Benchmark for Sr2Pb3 (P4/mbm)

Lattice constant c
- calculated, DFT-PBE: 5.025 Å
- lab: 4.883 Å

Volume
- calculated, DFT-r2SCAN: 34.92 Å³/atom
- calculated, MACE-MPA-0 (machine-learned potential): 35.71 Å³/atom
- calculated, optB88-vdW: 36.39 Å³/atom
- calculated, DFT-PBE: 35.72 Å³/atom
- lab: 34.18 Å³/atom (293 K, diffraction)

Lattice constant a
- calculated, DFT-PBE: 8.431 Å
- lab: 8.367 Å (293 K, diffraction)